First-principles data

hybrid DFT (HSE06) predicts that double perovskite Ba2MgTeO6 has a calculated direct band gap of 4.02 eV.
hybrid DFT (HSE06) gives AlVO3 (space group R3c) a calculated direct band gap of 2.98 eV.
hybrid DFT (HSE06) predicts that LiCuSe2 (space group P21/c) has a calculated direct band gap of 1.52 eV and a calculated Eg^SOC of 1.14 eV.
r2SCAN+rVV10 predicts that AgAl5Te8 (space group P-42m) has a calculated direct band gap of 1.32 eV.
Experimentally, AgGa0.5In0.5Te2 (alloy, I-42d) has a band gap of 1.14 eV (film, optical absorption) and a band gap of 1.16 eV (film, 295 K, optical absorption edge). hybrid DFT (HSE06) gives Ag2InGaTe4 (space group I-4) a calculated direct band gap of 1.10 eV, a calculated Eg^SOC of 0.86 eV, a density ρ of 5.81 g/cm^3 and a formation energy ΔEcp relative to the most competing phases of 2 meV atom⁻¹.
hybrid DFT (HSE06) gives Ag3SbTe3 (space group Pnma) a calculated direct band gap of 1.35 eV and a calculated Eg^SOC of 1.20 eV.
hybrid DFT (HSE06) gives KP (space group P212121) a calculated direct band gap of 1.82 eV.
Experimentally, Cu2ZnGeS4 (Pmn21) has a smallest direct gap of 2.38 eV (300 K, electrolyte electroreflectance) and a density of 4.37 g/cm³ (orthorhombic). hybrid DFT (HSE06) predicts that wurtzite-stannite Cu2ZnGeS4 has a calculated direct band gap of 1.83 eV, a density ρ of 4.31 g/cm^3 and a formation energy ΔEcp relative to the most competing phases of -14 meV atom⁻¹.
hybrid DFT (HSE06) predicts that Cs4OBr2 (space group I4/mmm) has a calculated direct band gap of 1.78 eV.
hybrid DFT (HSE06) gives LiGeTe2 (space group P-1) a calculated direct band gap of 1.23 eV.
hybrid DFT (HSE06) predicts that CaCdSn2As4 (space group I-4) has a calculated direct band gap of 0.83 eV and a calculated Eg^SOC of 0.78 eV.
In experiments on PbZrO3 (Pm-3m), the density is 7.9826 g/cm³ (cubic perovskite, 520 K, X-ray density from lattice constant). hybrid DFT (HSE06) predicts that cubic PbZrO3 (space group Pm-3m) has a calculated direct band gap of 3.48 eV, a density ρ of 8.06 g/cm^3 and a formation energy ΔEcp relative to the most competing phases of 100 meV atom⁻¹.
HSE06+D3 gives La3In5O12 (space group Ia-3d) a calculated direct band gap of 3.81 eV, a calculated Eg^SOC of 3.80 eV, a density ρ of 6.78 g/cm^3 and a formation energy ΔEcp relative to the most competing phases of 52 meV atom⁻¹.
In experiments on CaSb2O6 (P-31m), the band gap is 3.6 eV (layered structure). hybrid DFT (HSE06) predicts that PbSb2O6-type CaSb2O6 has a calculated direct band gap of 5.08 eV and a calculated Eg^SOC of 4.79 eV.
When GeTe (amorphous) is measured, the optical gap is 0.5 eV (300 K, photon energy where absorption coefficient is 100 cm-1, optical absorption). hybrid DFT (HSE06) gives cubic GeTe (space group Fm-3m) a calculated direct band gap of 0.46 eV and a calculated Eg^SOC of 0.31 eV.
hybrid DFT (HSE06) gives Ba2Sn3S8 (space group C2/m) a calculated direct band gap of 2.22 eV, a calculated Eg^SOC of 1.95 eV, a density ρ of 4.10 g/cm^3 and a formation energy ΔEcp relative to the most competing phases of 57 meV atom⁻¹.